Calculated properties

With sX-LDA, we obtain for the manganese iron magnesium nitride MnFe<sub>2</sub>MgN in P4/mmm (+2% biaxial strain in the (001) plane) a calculated bandgap energy of 0.00 eV.
With HSE06, we obtain for Cu2Zn2SSe3 in Cmmm a DOS within ~0.2 eV of E<sub>F</sub> of 0.231 states/eV per atom.
Calculations on Mn4FeAl5 in P4/mmm with r2SCAN yield a net magnetic moment μ of 1.06 Bohr magnetons per atom.
Measurements on unstrained NbS3 (P-1) find a band gap of 1.0 eV (photoconduction edge). Calculations on NbS<sub>3</sub>-I (+1.6% biaxial strain in the (001) plane) with HSE06+D3 yield a calculated bandgap energy of 1.21 eV.
With HLE17, we obtain for MoReS4 in P-6m2 (at 0.5 GPa) a net magnetic moment μ of 0.15 Bohr magnetons per atom.
Calculations on Fe<sub>3</sub>Al<sub>2</sub> intermetallic in Fdd2 with MEAM (force field) yield a lowest zone-centre optic mode frequency (negative when imaginary) of -142.7 cm^-1.
With HSE03, we obtain for TaSiGe in P3<sub>1</sub>12 (-1.6% uniaxial strain along [0001]) an average volume per atom of 15.0 Å³ per atom.
Calculations on the calcium gold antimonide CaAu<sub>4</sub>Sb<sub>2</sub> in R-3m with r2SCAN yield an average volume per atom of 22.7 Å³ per atom.
With HSE06, we obtain for scheelite-type WBaO<sub>4</sub> in I4<sub>1</sub>/a a calculated bandgap energy of 6.35 eV.
Calculations on Zn<sub>2</sub>Ba<sub>4</sub>PNAs<sub>2</sub> in Pm (-0.5% biaxial strain in the (001) plane) with SevenNet-l3i5 (machine-learned potential) yield an average volume per atom of 29.8 Å³ per atom.
With PBEsol, we obtain for Mg2CdSnSe4 in Pmm2 (on the lattice of Mg2PbSnSe4) a mean NN distance of 2.816 angstrom and a mean bond length between the Cd site and its 6 nearest neighbours of 2.922 angstrom.
With HSE06+D3(BJ), we obtain for W<sub>2</sub>S<sub>3</sub>Se in R3m (-2.4% biaxial strain in the (0001) plane) a calculated bandgap energy of 1.43 eV.
Calculations on tetragonal tungsten bronze Nb<sub>5</sub>LaK<sub>2</sub>O<sub>15</sub> in P4/mbm (-3.6% biaxial strain in the (001) plane) with r2SCAN yield a conduction-band effective mass of 0.73 m₀.
With TM, we obtain for Zr5Se4 in I4/m an average volume per atom of 21.7 Å³ per atom.
Calculations on TiSiO<sub>4</sub> in I-4m2 with r2SCAN yield a hole eff. mass (directional harmonic avg.) of 3.605 m₀.
With r2SCAN, we obtain for La<sub>3</sub>YIn<sub>4</sub> intermetallic in P4/mmm a unit cell dimension a of 3.882 angstrom, a cell parameter along the c axis of 15.82 angstrom, a density ρ of 6.720 g/cm³, a mean NN distance of 3.357 angstrom, a shortest In–X distance (X in the first shell) of 3.250 angstrom and a distance from indium to the furthest atom in its first coordination sphere of 4.124 angstrom.